- W in Pm-3n, +1% uniaxial strain along [110]: r2SCAN volume 16.2 Å³ per atom; vs expt.: unstrained W (Pm-3n): volume 16.42 Å³/atom (diffraction)
- Be2PN3 in No. 36: PBEsol hole mass (harmonic mean over directions) 0.968 m_e, shear modulus (Hill average) 182.1 GPa, Young's modulus (Hill average) 430.6 GPa, Poisson's ratio (Hill average) 0.182, longitudinal speed of sound in a polycrystal 12.04 km/s
- Ti5Ga in Cmmm: SevenNet-0 (machine-learned potential) (remark: doubtful: it relaxed to a cell whose proportions differ from the given one's by over 8%) volume 16.7 Å³ per atom
- Mn2FeMoO6 in No. 146: PBEsol (remark: doubtful) bulk modulus 160 GPa